DFT results

Calculations on the (001) surface of Sc6In3O2 (I4/mmm) with r²SCAN+rVV10 yield a surface energy of 0.89 J/m².
With r2SCAN, we obtain for the (001) surface of Ba3ScSb3 (P21/c) (remark: on (001), O next to Ba, H to Ba and Sb) a barrier to splitting adsorbed H2O in r2SCAN of 0.48 eV, an energy of H2O's fragments side by side in r2SCAN of -0.94 eV and a transition-state energy for splitting H2O in r2SCAN of -0.551 eV.
With r2SCAN, we obtain for zabuyelite (Li2CO3) (C2/c, No. 15) a volume of 9.7 Å³ per atom. Measurements on it find a volume of 9.74 Å³/atom (diffraction).
Calculations on Bi1 F4 Li1 (I41/a, No. 88) with r²SCAN+rVV10 yield a shear modulus of 26 GPa and a Young's modulus of 71 GPa.
With r²SCAN+rVV10, we obtain for Ba2 Mg1 O9 Zr3 (P4/mmm, No. 123) an electrons' distance to the next band at their edge of 0.58 eV, a holes' least distance to the next band, among the states near their edge of 0.00 eV, a hole mass in the lightest direction of 2.29 mₑ, a hole mass in the heaviest direction of 2.32 mₑ, a distance from the holes' edge to the other spin's of 0.00 eV and a holes' distance to the next band at their edge of 0.00 eV.
With HSE06, we obtain for H48 Mn8 Na7 Pd1 Sr8 (P1, No. 1) a volume of 11.4 Å³ per atom.
With r2SCAN, we obtain for a (100)-oriented F1 O1 Ti1 surface (P21/c, No. 14) an adsorption energy of whole NH3 in r2SCAN of -1.14 eV.
With r²SCAN+rVV10, we obtain for Sb3 Tl3 Y10 (P-62m, No. 189) a calculated band gap of 0.00 eV.
With r2SCAN, we obtain for La3 O6 Y1 (Ia-3, No. 206) a density-of-states mass of the electrons of 0.66 mₑ, a density-of-states mass of the holes of 1.62 mₑ, an electrons' least distance to the next band, among the states near their edge of 0.72 eV, an electron mass in the lightest direction of 0.69 mₑ, an electron mass in the heaviest direction of 0.69 mₑ and a distance from the electrons' edge to the other spin's of 0.00 eV.
Calculations on CaCu5-type LaCu5 (P6/mmm, No. 191) with r2SCAN yield a volume of 15.6 Å³ per atom.
Calculations on a (170)-oriented La1 Mn1 Si2 surface (Cmcm, No. 63) with r2SCAN yield a surface energy of 1.19 J/m².
With r2SCAN, we obtain for BaSrAg3 (Cmcm) a shear modulus of 15 GPa and a Young's modulus of 40 GPa.